{"compound": "CNH6F", "space_group": "R3m, #160", "method": "r²SCAN+D3(BJ)", "volume [Å³/atom]": 8.2}
{"compound": "orthorhombic AgCNS", "system": "under biaxial strain of -1% in the (001) plane", "measured": "unstrained AgCNS (Pnnm): volume = 20.16 Å³/atom (diffraction)", "method": "TM", "remark": "doubtful: it relaxed to a cell whose proportions differ from the given one's by over 8%", "volume [Å³/atom]": 18.2}
{"compound": "Hg5SSeTe3", "space_group": "R3m", "system": "-1% uniaxial strain along [0001]", "method": "DFT (LDA)", "volume [Å³/atom]": 30.7}
{"compound": "TiCrRu5Ir", "space_group": "Amm2, #38", "method": "TM", "volume [Å³/atom]": 13.6}
{"compound": "CsTlSnCl5Br", "space_group": "Imm2, #44", "method": "DFT-PBEsol", "volume [Å³/atom]": 30.1}
{"compound": "CsKOsO4", "space_group": "I-4, #82", "method": "MACE-MPA-0 (machine-learned potential)", "volume [Å³/atom]": 26.8}
{"compound": "ordered In0.5Ga0.5VO4", "space_group": "C2/m, #12", "method": "DFT-r2SCAN", "volume [Å³/atom]": 12.5}
{"compound": "Na2ScSbTe4", "space_group": "P2/m", "method": "DFT-r2SCAN", "volume [Å³/atom]": 30.5}